Compound & Space group & System & measured & Method & Average volume per atom [Å3/atom] \\
\hline
Mg7(HPO4)4(PO4)2 & P-1 & - & volume = 10.16 Å³/atom (296 K, diffraction) & r2SCAN meta-GGA & 10.2 \\
CsCl-type ZrRu & - & - & volume = 17.21 Å³/atom (diffraction) & r2SCAN meta-GGA & 17.3 \\
Br1 I7 K4 Rb4 & P-43m, cubic & - & - & r2SCAN+rVV10 & 39.1 \\
Cr2 Si2 Th1 & I4/mmm, tetragonal & - & - & DFT (PBE) & 17.4 \\
tetragonal scheelite BiVO4 & I41/a & - & BiVO4 (Pbcn): volume = 13.51 Å³/atom (diffraction) & r2SCAN meta-GGA & 12.7 \\
rock-salt scandium monoselenide & - & - & volume = 20.09 Å³/atom (diffraction) & r2SCAN+rVV10 & 20.1 \\
NaCl-type ytterbium monoselenide & - & - & volume = 22.67 Å³/atom (diffraction) & r2SCAN+rVV10 & 24.2 \\
ReAlSi & I41/amd & - & - & r2SCAN meta-GGA & 13.4 \\
O11 Ra5 Sc4 & Pc, monoclinic & spin polarisation off & - & r2SCAN meta-GGA & 17.7 \\
Na3TbCl6 & Pca21 & - & - & r2SCAN meta-GGA & 26.0 \\
Li2MoO4 (dilithium molybdate) & P21/c, monoclinic & - & Li2MoO4 (R-3): volume = 13.49 Å³/atom (150 K, diffraction) & DFT (PBEsol) & 13.2 \\
Pd1 Sc1 Sm1 & P-62m, hexagonal & - & - & r2SCAN meta-GGA & 23.7 \\
B6 S4 Sc1 & R-3, rhombohedral & - & - & r2SCAN meta-GGA & 12.8 \\
Cu3 Gd2 & Cmce, orthorhombic & - & - & r2SCAN meta-GGA & 19.2 \\
NaLaS2 & C2 & - & - & r2SCAN meta-GGA & 25.5 \\
pyrochlore Sc2Si2O7 & Fd-3m & - & Sc2Si2O7 (C2/m): volume = 11.47 Å³/atom (diffraction) & r2SCAN meta-GGA & 9.1 \\